Simulation summary

CrF3 (space group R-3c, no. 167) was studied in B3LYP, where its calculated E_gap equals 5.2 eV. GaZrPd2 (space group Fm-3m, no. 225) was studied in r2SCANh, where its average volume per atom equals 16 Å3/atom. dwornikite (NiSO4·H2O) was studied in revTPSS, where its average volume per atom equals 10 Å3/atom. Measurements on it find a volume of 9.52 Å³/atom (273 K, diffraction). hexagonal GaS was studied in B3LYP (remark: it relaxed far from the starting structure; from a calculation that gave no moduli), where its C11 equals 76.3 GPa, its C12 equals 17.4 GPa, its C13 equals 0.1 GPa, its C33 equals 1.3 GPa, its C44 equals 0.0 GPa and its C66 equals 29.5 GPa. As measured, it has a C11 of 157 GPa (β, single crystal, Brillouin scattering), a C12 of 35.7 GPa (single crystal), a C13 of 15 GPa (β, single crystal, Brillouin scattering), a C33 of 36 GPa (295 K, ultrasound), a C44 of 9.96 GPa and a C66 of 44.3 GPa (Brillouin scattering by Polian et al.). Within LAK, Sn2ZnK2Se6 (space group P4/ncc, no. 130) is found to have a formation energy per atom of -0.8 eV atom⁻¹. half-Heusler ZrCoSb (space group F-43m) was studied in optB86b-vdW, where its calculated E_gap equals 1.1 eV. Within vdW-DF3-opt2, corundum (Al2O3) is found to have an a of 4.787 angstrom and a c-axis lattice parameter of 13.042 angstrom. Experiment gives it a = 4.759 Å (α (corundum)). Within AM05, Be2SiO4 (space group R-3, no. 148) is found to have an incompressibility of 178 GPa. Experiment gives Be2SiO4 (R-3) a bulk modulus of 201 GPa (high-pressure X-ray diffraction). Within RPBE, AlTa4C3 MAX phase is found to have an incompressibility of 229 GPa. Experiment gives AlTa4C3 (P63/mmc) a bulk modulus of 260 GPa. Within HISS, CsGeI3 (space group R3m) (on the r2SCAN+rVV10 structure) is found to have a calculated lowest direct bandgap of 1.26 eV. Experiment gives it a band gap of 1.6 eV. calcite-type VBO3 (space group R-3c, no. 167) was studied in optB88-vdW, where its magnetization M equals 0.4 μ_B/atom. As measured, VBO3 (R-3c) has a net moment of 0.362 μB/atom (from static magnetisation). Re3B (space group Cmcm, no. 63) was studied in revPBE+D3, where its average volume per atom equals 12 Å3/atom. In experiments on Re3B (Cmcm), the volume is 12.21 Å³/atom (diffraction). SnNiCu2 (space group Fm-3m, no. 225) was studied in r2SCAN+rVV10, where its magnetization M equals 0.0 μ_B/atom. Tl3PS4 (space group Pnma) was studied in rev-vdW-DF2, where its calculated E_gap equals 1.9 eV. As measured, it has a band gap of 2.2 eV (from P K emission and absorption edges, error 0.3 eV, X-ray emission and absorption). Within HSE06, Fe2GeO4 (space group Fd-3m) (remark: in its own antiferromagnetic order) is found to have a magnetization M of 0.0 μ_B/atom. Within PBEsol, chalcopyrite-type ZnGeP2 is found to have an a of 5.425 angstrom and a c-axis lattice parameter of 10.707 angstrom. When it is measured, a = 5.465 Å.